First-principles data

formula; space group; system; functional; remark; result; measured
Zn5MgO6; Cm; -; GGA-PBE; -; mean atomic volume 12 Å³/atom; -
AlLaSi; I4_1md; neutral aluminum on the lanthanum site, 30-atom cell; MS2; -; calculated E_gap (HOMO-LUMO) 0.000 eV; -
CaCdAsCl; P-6m2; -; PBE+D4; -; calculated band gap 0.0 eV; -
vacancy-ordered double perovskite PtCs2Cl6; Fm-3m; -; GGA-PBE; -; ΔE_f -1.3 eV/atom; -
HgZnSe2; P63mc; (10-10) surface, 11.0 Å film; GGA-PBE; -; surface energy σ 0.2 J/m2; -
Sn3S2Se4; C2/m; atomically thin sheet, 1 layer; r2SCAN+D3(BJ); -; "average nearest-neighbour interatomic distance 2.634 Å; thickness t measured between outermost atomic centres 3.184 Å; lattice constant a 6.519 Å; b-axis length 11.29 Å"; -
V2ClF2Br3; -; sheet; r²SCAN; -; max. atomic spin moment m_s 1.563 μB; -
MgCdZn6O8; Cm; Al substituting for Zn (site 4 of 4), 5.56% Al; GGA-PBEsol; -; "lattice constant a 10.56 Å; b-axis length 6.539 Å; c lattice constant 7.732 Å; average distance from the dopant site to its 4 nearest neighbors 1.809 Å; change in cell volume per atom -0.111 %"; -
Na3I2Br; P-6m2; -; GGA-PBEsol; -; "lattice constant a 4.322 Å; c lattice constant 11.46 Å; density 3.607 g/cm3; average nearest-neighbour interatomic distance 3.113 Å; shortest nearest-neighbor distance 3.040 Å"; -
Nb2CP; P6_3/mmc; neutral phosphorus on the carbon site, 32-atom cell, from the pure elements; r²SCAN; -; E_form 1.0 eV; -
PdCo4Fe5; P4/mmm; -; SCAN; -; "electronic density of states near the Fermi level (within about 0.4 eV) 0.568 states/eV per atom; spin polarization near E_F -53.80 %; max. atomic spin moment m_s 3.115 μB"; -
Ru5Rh2; C2/m; (100) surface, 13.2 Å film; r²SCAN; -; "average nearest-neighbour interatomic distance 2.595 Å; film thickness (nucleus to nucleus) 12.32 Å; shortest nearest-neighbor distance 2.506 Å"; -
ZrTiO4; P2_1/c; -; GGA-PBE; -; calculated band gap 2.2 eV; ZrTiO4 (alloy, Pbcn): band gap = 3.65 eV (diffuse reflectance at room temperature)
Al18Ta4WTi; Cmmm; neutral vacant tantalum site (site 2 of 2), 48-atom cell, from the pure elements; GGA-PBE; doubtful: it includes the strain energy of another functional's geometry; E_form 1.5 eV; -
ZnCd2Te3; P3m1; (11-20)-oriented surface, 9.2 Å film; LDA; doubtful: it includes the strain energy of another functional's geometry; surface energy σ 0.4 J/m2; -
TiSiC2; R3m; aluminum dopant on a silicon site, under -1% of biaxial strain in the (0001) plane (on the ordered crystal's own axes), 1 in 16; PET-OMat-S (machine-learned potential); -; substitution energy E_sub 1.0 eV; -
ZrO2; P42/nmc; N substituting for O, 1 in 16; r²SCAN; -; "lattice constant a 3.628 Å; c lattice constant 5.195 Å; average distance from the dopant site to its 2 nearest neighbors 2.096 Å; change in cell volume per atom 0.775 %"; -
SnTiCo2O6; R3; -; rigid-ion Morse (force field); -; "C44 44.84 GPa; highest Gamma-point phonon wavenumber of the calculated cell 765.4 cm⁻¹"; -
InN; -; (10-10)-oriented film, about 12 Å thick, with Sc for the outermost In; GGA-PBEsol; -; "average nearest-neighbour interatomic distance 2.079 Å; thickness t measured between outermost atomic centres 9.859 Å; distance from a substituted site to the nearest host atom in the film 1.942 Å"; -
c-BN; -; (110)-oriented surface, 11.5 Å film; RPBE; -; CBM depth below vacuum 4.0 eV; BN (cubic, F-43m): electron affinity = -0.3 eV
TiSSe; P3m1; Cl substituting for Se (site 3 of 3), 1 in 12; PBE+D3(BJ); -; substitution energy E_sub -0.8 eV; -
Ga3N2As; I-4m2; (100)-oriented surface, 7.0 Å film; PBE+D3; -; electronic density of states near the Fermi level (within about 0.2 eV) 0.093 states/eV per atom; -
Pb2MgSeTe2; I4mm; -; r²SCAN; -; calculated band gap 0.6 eV; -
Pt2MoW; Pmm2; lead dopant on a molybdenum site, 1 in 8; r2SCAN+rVV10; doubtful: it includes the strain energy of another functional's geometry; substitution energy E_sub 2.4 eV; -
ScCu2AlO4; P-3m1; -; SevenNet-0 (machine-learned potential); -; ΔE_f -2.2 eV/atom; -
NiSb2; Pnnm; (010)-oriented surface, 6.3 Å film; GGA-PBEsol; -; surface energy σ 1.1 J/m2; -
Pb2SSe; P3m1; (11-20)-oriented surface, 10.4 Å film; GGA-PBEsol; -; CBM depth below vacuum 4.1 eV; -
Pb3Se2Te; P2_1/m; (010)-oriented surface, 6.6 Å film; GGA-PBE; doubtful: it includes the strain energy of another functional's geometry; surface energy σ 0.5 J/m2; -
MnP-type SnPd; -; -; MACE-MPA-0 (machine-learned potential); -; mean atomic volume 20 Å³/atom; volume = 18.74 Å³/atom (diffraction)
K2Na3Cl5; I4/mmm; -; PBE+D3; -; harmonic mean of the directional hole effective masses 2.183 m_0; -
TaScO4; P-1; (010)-oriented surface, 10.2 Å film; r²SCAN; -; surface energy σ 2.1 J/m2; -
NiPtSi2; Pmn2_1; (010)-oriented surface, 10.8 Å film; GGA-PBE; -; calculated band gap 0.0 eV; -